Simulation summary

Formula, Space group, System, Theory, Remark, Result, observed
MgZrRuAu, P4mm, -, r2SCAN, -, density 9.772 g/cm³; mean distance to the nearest neighbour 2.762 Å; lattice constant a 3.273 Å; lattice constant c 6.559 Å; mean distance from the Au site to its 14 nearest neighbours 3.064 Å, -
TiTa2V3C6, P4mm, -, OFR2, -, density of states within about 0.4 eV of the Fermi level 0.486 states/eV per atom, -
B6P5N, P-62m, -, r2SCAN, -, mean electron effective mass 0.21 electron masses, -
Ta2W2Ru, I4/mmm, -, r2SCAN, without LO-TO splitting, highest zone-center phonon frequency 207 cm⁻¹, -
PdTa, P4/nmm, [100] axis strained uniaxially by -0.8%, r2SCAN, -, lattice constant c 6.075 Å; density 14.57 g/cm³; mean distance to the nearest neighbour 2.693 Å; shortest distance from Ta to its first shell of neighbours 2.693 Å; longest distance from Ta to its first shell of neighbours 3.305 Å; mean transverse strain 0.345 %, -
NiMg5O6, C2/m, -, PET-OMat-S (machine-learned potential), -, shear modulus (Hill average) 110.5 GPa; Young's modulus (Hill average) 269.1 GPa; Poisson's ratio (Hill average) 0.218; longitudinal speed of sound in a polycrystal 8.758 km/s; transverse speed of sound in a polycrystal 5.262 km/s; elastic Debye temperature 815.9 K, -
ordered Hf0.5Ti0.5Nb4, Cmmm, -, PET-MAD-S 1.6 (machine-learned potential), -, transverse speed of sound in a polycrystal 1.303 km/s; elastic Debye temperature 166.9 K, -
ordered LiHgP0.5Sb0.5, R3m, fixed Li2Cd2PSb cell, PBEsol, without LO-TO splitting, highest zone-center phonon frequency 307 cm⁻¹, -
Ba2H3I, P-3m1, -, LAK, -, volume 24.6 Å³ per atom, -
B5N4P, Imm2, -, N12, -, volume 6.7 Å³ per atom, -
LiAsF6, C2/m, -, r2SCAN, -, mean distance from the As site to its 6 nearest neighbours 1.737 Å, -
Bi2CuLa, P4/nmm, -, r2SCAN+SOC, -, formation energy -0.62 eV per atom, -
NbBiO4, Cmc21, [010] axis strained uniaxially by +2.25%, SevenNet-0 (machine-learned potential), -, "energy relative to the unstrained cell 1.463 meV/atom; uniaxial stress, positive in tension 1.371 GPa", -
CdRhMg4, P4/mmm, -, r2SCAN, -, volume 18.9 Å³ per atom, -
CuAu3, I4/mmm, (100)-plane biaxial strain: +2.4%, PET-OMAD-S (machine-learned potential), without LO-TO splitting, highest zone-center phonon frequency 159 cm⁻¹, -
wurtzite SiC, -, -, PBEsol+D3(BJ), -, mean electronic relative permittivity 7.128; long-wavelength refractive index (mean over directions) 2.670; birefringence (extraordinary less ordinary index) 0.070, "electronic permittivity = 6.51 (2H, in the basal plane), refractive index = 2.6686 (2H, at 500 nm); SiC (6-layer polytype, P63mc): size of the birefringence = 0.043 (at 589 nm, Thibault's sodium-light value)"